AuClF [I-42d]; HSE; calculated smallest valence-to-conduction band separation at the same k-point 2.49 eV
manganese monochloride [P63/mmc]; r2SCAN+U; magnetic moment per atom 0.00 Bohr magnetons per atom
indium molybdenum telluride InMo3Te3 [P63/m]; derived from a Pourbaix diagram (r2SCAN, with tabulated energies of ions and oxides); maximum Pourbaix decomposition energy per Mo atom at pH 0 from −0.2 to 0.2 V 1.73 eV
Ba2OTe [P4/nmm]; HSEsol; average volume per atom 31.0 Å3/atom; vs expt.: volume = 31.49 Å³/atom (200 K, diffraction)